According to CHGNet 0.3.0 (machine-learned potential), AuCu3-type YSn3 in Pm-3m (-1.2% uniaxial strain along [111]) (remark: without LO-TO splitting) has an ω_max(Γ) of 61 cm-1.
At the GW (G₀W₀@PBE) level, tetragonal ordered In0.5Al0.5P in P-4m2, no. 115 (ε = -3% along [001], all other strain components zero) shows a calculated direct gap E_g,dir of 2.338 eV. In experiments on In0.5Al0.5P (alloy, F-43m), the smallest direct gap is 2.61 eV (film, 6e+17 carriers per cm³, p-type cladding layer in laser structure, photoreflectance).
According to PET-OMat-S (machine-learned potential), trigonal C3 Cr1 Ta2 in P-3m1, no. 164 has a ΔH_f of -0.35 eV atom⁻¹.
At the LDA level, ScSb3STe5 in R3m shows a harmonic average of the effective mass of holes over crystal directions of 0.144 m0.
At the PBE level, trigonal K2GeF6 (ε_[0001] = -1%, uniaxial) shows a calculated electronic band gap of 6.13 eV.
According to LDA, tetragonal Ca3 Fe2 O6 in I4/mmm, no. 139 (remark: doubtful) has a total magnetic moment per atom of 0.48 μ_B/atom.
At the PBEsol+SOC level, SnO2 in P42/nmc shows a mean atomic volume of 11.4 Å^3/atom. As measured, SnO2 (P42/mnm) has a volume of 11.92 Å³/atom (diffraction).
At the r2SCAN level, tetragonal Mn1 O2 in I4/m, no. 87 (ferromagnetic order) shows a mean atomic volume of 11.3 Å^3/atom. In the lab, Mn1 O2 (I4/m) shows a volume of 11.43 Å³/atom (diffraction).
At the PBE level, baddeleyite-type HfO2 (+2% (001) biaxial strain) shows a harmonic average of the effective mass of holes over crystal directions of 2.308 m0, a total energy per atom referenced to zero strain of 11.09 meV per atom and an average in-plane normal stress (+ tensile, − compressive) of 7.529 GPa.
At the HSE06@PBE level, monoclinic Al2 Li1 Na1 O4 in C2/m, no. 12 (shear strain of +3.6% between the [001] and [010] directions) shows a calculated direct gap E_g,dir of 7.374 eV.
At the PBEsol level, rhombohedral Fe6 Ge4 Li1 in R-3m, no. 166 (-0.75% (0001) biaxial strain) shows a length of lattice vector a of 4.923 Å, a lattice constant c of 19.23 Å, a calculated density of 7.805 g cm⁻³, a nearest-neighbor distance averaged over all atoms of 2.422 Å, a d_min(Li–first shell) of 2.444 Å and a largest Li–ligand distance in the first coordination shell of 2.444 Å. Measurements on unstrained Fe6 Ge4 Li1 (monoclinic, C2/m) find a density of 7.1 g/cm³ (directly measured, not X-ray density). Measurements on unstrained Fe6 Ge4 Li1 (R-3m) find a = 5.052, c = 19.675 Å (powder X-ray diffraction).
According to MACE-MPA-0 (machine-learned potential), monoclinic Ge2 S3 Sn1 in C2/m, no. 12 has a mean atomic volume of 21.9 Å^3/atom.
At the PBEsol level, ZrSi3Ge4 in P3m1 shows a mean atomic volume of 23.0 Å^3/atom.
According to PBEsol, cubic Ge4 Pd1 Pt3 Ti4 in P-43m, no. 215 has a mean atomic volume of 17.2 Å^3/atom.
At the GW (G₀W₀@PBE) level, rhombohedral Hf1 Ni2 Sn2 Zr1 in R3m, no. 160 (ε_[0001] = -1%, uniaxial) shows a calculated electronic band gap of 0.81 eV.
According to PBEsol, orthorhombic Nb1 Ru3 Ta1 Ti1 in Pmm2, no. 25 has a length of lattice vector a of 3.049 Å, a lattice parameter b of 6.095 Å, a lattice constant c of 9.713 Å, a calculated density of 11.50 g cm⁻³, a nearest-neighbor distance averaged over all atoms of 2.654 Å and a d_min(Ta–first shell) of 2.643 Å.